formula  space group  case  theory  remark  result  expt.
V6GeSb  Pm-3  point defect P(Sb), substitution level 1/4  HSE06  doubtful: the cell isn't fully relaxed  substitutional energy -1.87 eV  -
ZrTi4Fe5  P4/mmm  (110) surface, 4.2 Å film  PBEsol  -  magnetic moment per atom 0.26 μB/atom  -
CrIrGa2 (110) surface  Fm-3m  6.4-Å-thick slab  r2SCAN  -  N(E) within ~0.2 eV of E_F 0.463 states/eV per atom; spin polarization P close to the Fermi level 1.27 %; max. atomic spin moment m_s 3.653 μ_B  -
Ba2Zn3In4Sn  P-4m2  neutral Zn-on-In antisite (site 2 of 3), 30-atom cell  r2SCAN  -  N(E) within ~0.4 eV of E_F 0.364 states/eV per atom  -
Hf3ZrNb2N6  P-6m2  point defect V(Hf)× (site 1 of 2), supercell size: 48 atoms  PBEsol  -  N(E) within ~0.4 eV of E_F 0.277 states/eV per atom  -
Cu2Al3  P-3m1  point defect Ta(Al) (6-fold site), substitution level 1/27  PBEsol  -  N(E) within ~0.4 eV of E_F 0.341 states/eV per atom  -
Ta8Ni3Pt  P422  -  PET-OMat-S (machine-learned potential)  -  V/N 16.2 Å³/atom  -
Ta4CoP  I422  point defect As(P), substitution level 1/4  r²SCAN-L  -  N(E) within ~0.4 eV of E_F 0.631 states/eV per atom  -
Sc5Ti3As8  Cm  -  r2SCAN  -  average bond length from Sc to its 6 closest atoms 2.707 Å; average bond length from Ti to its 6 closest atoms 2.662 Å  -
ScPtAg  P4/nmm  (100) surface, 8.7 Å film  PBEsol  doubtful  N(E) within ~0.2 eV of E_F 0.519 states/eV per atom  -
MgGa5  C2/m  -  PBEsol  -  theoretical E_g 0.00 eV  -
Ag3BiSe4  P-43m  -  PBEsol  -  V/N 27.3 Å³/atom  -
H4MnO2Cl2  C2/m  -  rev-vdW-DF2  not the ground state  V/N 12.7 Å³/atom  volume = 13.22 Å³/atom (diffraction)
PtZnC4N4  P42/mcm  point defect Ge(C), substitution level 1/16  HSE06  -  theoretical largest eigenvalue gap in the neighborhood of the Fermi level 4.083 eV; theoretical occupied-unoccupied gap 4.083 eV  -
Zr5RuCo4  P4/mmm  -  HSE06  -  magnetic moment per atom 0.42 μB/atom  -
Zr2InAl  I-4m2  point defect Ti(Zr) (site 1 of 2), substitution level 1/18  HSE06  -  N(E) within ~0.4 eV of E_F 0.386 states/eV per atom  -
In3AlN4  Pm  -  DSH  -  theoretical largest eigenvalue gap in the neighborhood of the Fermi level 1.526 eV; theoretical occupied-unoccupied gap 1.526 eV  -
CaPd2Sn  -  film, in (100) orientation,, approximately 8 Å thick, indexed in the unit cell of the ordered structure  HISS  -  theoretical E_g 0.00 eV  -
Zr3W3N4  C2  -  r2SCAN  -  unit cell dimension a 9.143 Å; lattice constant b 5.312 Å; c 6.074 Å  -
Ag2SnSb  P21/m  point defect Sn(Ag)× (site 2 of 2), supercell size: 32 atoms  LDA  -  N(E) within ~0.4 eV of E_F 0.383 states/eV per atom  -
hexagonal delafossite ScCuO2  -  point defect In(Cu), substitution level 1/8  HSE06  -  unit cell dimension a 3.229 Å; c 11.62 Å; average distance from the dopant site to its 2 nearest neighbors 2.211 Å; atomic volume change ΔΩ/Ω_0 2.012 %  -
omega-WB2  -  point defect Te(B) (site 2 of 3), substitution level 1/32  SOGGA  -  substitutional energy 10.57 eV  -
BaCaCdAs2 (100) surface  Cmc21  8.8-Å-thick slab  TM  doubtful: it includes the strain energy of another functional's geometry  γ_surf 0.91 J/m2  -
ScAlTa2O8 (100) surface  Cmmm  9.7-Å-thick slab  PBEsol  -  IP 6.15 eV  -
V5MoFe4  P4/mmm  -  r2SCAN  doubtful  V/N 13.1 Å³/atom  -
HfZrPd2Ge2  Pmn21  -  PBEsol  -  formation energy per atom -0.94 eV atom⁻¹  -
V3Ru2Fe2  R-3m  -  r²SCAN-L  -  N(E) within ~0.2 eV of E_F 0.994 states/eV per atom; spin polarization P close to the Fermi level 9.45 %; max. atomic spin moment m_s 2.312 μ_B  -
Ti5V7  P-3m1  -  PET-OMat-S (machine-learned potential)  -  K_0 123 GPa  -
ZrCuGa (100) surface  Pnma  6.5-Å-thick slab  r²SCAN+SOC  -  N(E) within ~0.2 eV of E_F 0.916 states/eV per atom  -
FeB  Cmcm  point defect Co(Fe), substitution level 1/12  PET-OMat-S (machine-learned potential)  -  substitutional energy 0.15 eV  -
Sb2Se3  -  point defect S(Se) (site 1 of 2) in a sheet, substitution level 1/18  HISS  -  theoretical largest eigenvalue gap in the neighborhood of the Fermi level 1.944 eV; theoretical occupied-unoccupied gap 1.944 eV  -
Au2Ag (100) surface  Pnma  8.7-Å-thick slab  r²SCAN+SOC  doubtful: the k-mesh, or the interpolation on it, may be too coarse  vacuum work function 4.62 eV  -